HSE06@PBE predicts that monoclinic NaLiAl2O4 (space group Pc) (+2% biaxial strain parallel to (100)) has a calculated Eg (direct) of 5.812 eV.

PBE predicts that Au4Cd (space group R-3m) has a volume per atom of 18.5 Å³/atom.

SevenNet-0 (machine-learned potential) predicts that orthorhombic Zr2VRu3Si3 (space group Amm2) has a volume per atom of 15.3 Å³/atom.

PET-MAD-S 1.6+D3(BJ) (machine-learned potential) predicts that monoclinic W2MoS5Se (space group Cm) has a bulk modulus B of 60 GPa.

MACE-MPA-0 (machine-learned potential) gives Ir2NiGe2Si (space group P3m1) (remark: without LO-TO splitting) a maximum zone-center phonon frequency (no LO-TO splitting) of 309 cm⁻¹.

mBJ predicts that wurtzite InP (-2% biaxial strain parallel to (11-20)) has an electron effective mass of 0.17 m0. When InP (P63mc) is measured, the electron mass is 0.078 m_e (nanostructure, along c, magneto-photoluminescence up to 29 T).

PBE gives monoclinic Pr2Cr2Co15 (space group C2/m) a volume per atom of 13.0 Å³/atom.

PET-OMat-S+D3(BJ) (machine-learned potential) gives SnO (space group Pmn21) (-0.5% uniaxial strain along [001]) a softest optical mode frequency at q = 0 (negative if unstable) of 99.32 cm⁻¹.

HSE06 predicts that a two-dimensional crystal of AsSbSeTe2 has a calculated Eg (direct) of 1.187 eV.

GW (G₀W₀@PBE) predicts that 1T-HfSe2 (space group P-3m1) has a calculated bandgap of 1.03 eV. Experiment gives it a band gap of 1.1 eV.

PET-MAD-S 1.6 (machine-learned potential) gives monoclinic ordered W0.5Mo0.5O3 (space group P21) a volume per atom of 13.7 Å³/atom.

r2SCAN predicts that trigonal InVCSn (space group P3m1) has a magnetic moment of 0.44 μ_B/atom.

SevenNet-l3i5 (machine-learned potential) gives RuIr2NbO8 (space group Cmm2) a softest optical mode frequency at q = 0 (negative if unstable) of 108.2 cm⁻¹.

Stillinger-Weber (force field) gives trigonal ordered Cd0.25Zn0.75Se (space group P3m1) (constrained to the CdZn3S4 lattice) a GH of 44.48 GPa, a VRH Young's modulus of 119.6 GPa, a single-crystal elastic constant C11 of 167.9 GPa, a single-crystal elastic constant C12 of 91.78 GPa, a single-crystal elastic constant C13 of 105.4 GPa and a single-crystal elastic constant C33 of 234.9 GPa.

r2SCAN+rVV10 predicts that PtFeCo3Ni3 (space group P4mm) has a volume per atom of 11.4 Å³/atom.

PBE predicts that tetragonal YRu2Si2 (space group I4/mmm) (remark: without LO-TO splitting) has a maximum zone-center phonon frequency (no LO-TO splitting) of 390 cm⁻¹.

CHGNet 0.3.0 (machine-learned potential) gives orthorhombic HfTaTi2O8 (space group Pmmm) (+1% biaxial strain parallel to (001)) a volume per atom of 11.8 Å³/atom.

GLLB-SC gives HfSi4C5 (space group I-4) a calculated Eg (direct) of 3.235 eV.

SCAN gives alpha-MnTe (-1% biaxial strain parallel to (0001)) a maximum site-projected spin moment of 4.144 μ_B. In the lab, unstrained MnTe (NiAs type, P63/mmc) shows an ordered moment of 5 μB (for Mn).

PBE predicts that monoclinic Cu3BrI2 (space group Cc) has a volume per atom of 26.5 Å³/atom.

PBE gives a sheet of HfSnS4 a CBM depth below vacuum of 6.32 eV.

SCAN gives rhombohedral YInN2 (space group R-3m) an electron effective mass of 0.20 m0.

r2SCAN predicts that ThAu2Al2 (space group P4/nmm) (+0.75% biaxial strain in the (110) plane) has a calculated bandgap of 0.00 eV.

rigid-ion Morse (force field) gives tetragonal BaSrZr2O6 (space group P4/mmm) a single-crystal elastic constant C44 of 75.59 GPa.

r2SCAN predicts that cubic Sr2HfPbO6 (space group Fm-3m) (under 3 GPa pressure) has a volume per atom of 14.2 Å³/atom.

PBE gives tetragonal HfVN2 (space group P4/mmm) (under uniaxial strain of -2.4% in the [100] direction) (remark: not the ground state; doubtful) a strain energy of 7.607 meV per atom.

PBEsol gives tetragonal WCrO4 (space group P-421m) (+3% biaxial strain parallel to (110)) a volume per atom of 10.6 Å³/atom.

PBEsol gives cubic IrSi (space group P213) a softest optical mode frequency at q = 0 (negative if unstable) of 117.4 cm⁻¹.

LDA gives tetragonal PdMn (space group P4/mmm) (constrained to the NiMn lattice) a magnetic moment of 2.04 μ_B/atom.

HSE06@PBE predicts that orthorhombic Te2MoO9 (space group Cmmm) has a calculated Eg (direct) of 2.831 eV.

PBE predicts that RbCuAlN2 (space group P-4m2) (+1% biaxial strain in the (001) plane, other dimensions held) has a DOS near EF (about ±0.2 eV) of 0.537 states/eV per atom, a spin polarization near the Fermi level of 24.47 %, a maximum site-projected spin moment of 0.242 μ_B and a strain energy of 1.109 meV per atom.

PBEsol predicts that hexagonal BaSi2 (space group P6/mmm) has a volume per atom of 24.4 Å³/atom. In the lab, it shows a volume of 26.87 Å³/atom (diffraction).